Simulation summary

crystal & symmetry & case & experiment & method & result \\
\hline
Os3Nd2CaSi9 & Cmmm & - & - & r2SCAN meta-GGA & ρ 6.76 g cm⁻³; E_hull (compound itself excluded from the hull) 150 meV/atom; DOS at E_F 0.47 per eV per atom \\
Li3GeBO5 & P21/c & - & - & B3LYP & atomic volume 9.2 Å3/atom \\
Ru3W4Ta2Mg2 & I4/mmm & - & - & r2SCAN meta-GGA & atomic volume 16.2 Å3/atom \\
V8Ni11O32 & P-1 & - & - & r2SCAN+U & enthalpy of formation -1.84 eV atom⁻¹ \\
As6S5 & P1 & - & - & r2SCAN+rVV10 & E_hull (compound itself excluded from the hull) 24 meV/atom \\
Ni12Ge4BTe7 & R3m & - & - & r2SCAN meta-GGA & calculated band gap 0.00 eV \\
AuCu3-type Pt3Y & - & - & formation enthalpy = -348 kJ/mol (give or take 0.021, by direct synthesis calorimetry) & r2SCAN meta-GGA & enthalpy of formation -1.06 eV atom⁻¹ \\
Pt3IrTi4Ge4 & P-43m & - & - & r2SCAN meta-GGA & magnetic moment per atom 0.00 Bohr magnetons per atom \\
V2NiO6 & C2/m & (001)-oriented surface & - & HSE06, as a correction to r2SCAN+rVV10 & ionization energy (HSE06) 7.71 eV \\
Mg13Cd7Zn14SiSe35 & P1 & - & - & HSEsol & magnetic moment per atom 0.00 Bohr magnetons per atom \\
CaNa2Br4 & I4/mmm & - & - & DD-r2SCANH with spin-orbit coupling & excess of the smallest direct bandgap over the fundamental bandgap at the DD-r2SCANH level 0.10 eV \\
Ir4Sr7O15 & R32 & - & - & HSE06 hybrid DFT & calculated lowest direct bandgap 1.20 eV \\
Be2ZnHgTe4 & P2221 & - & - & r2SCAN+rVV10 & magnetic moment per atom 0.00 Bohr magnetons per atom \\
W2HfO8 & P-3m1 & - & - & r2SCAN+U & atomic volume 16.7 Å3/atom \\
Ga27As25N2 & P1 & - & - & HSE06 hybrid DFT & calculated band gap 0.85 eV \\
RbLuO2 & R-3m & (10-14) surface & - & r2SCAN meta-GGA & surface energy σ 0.59 J m-2 \\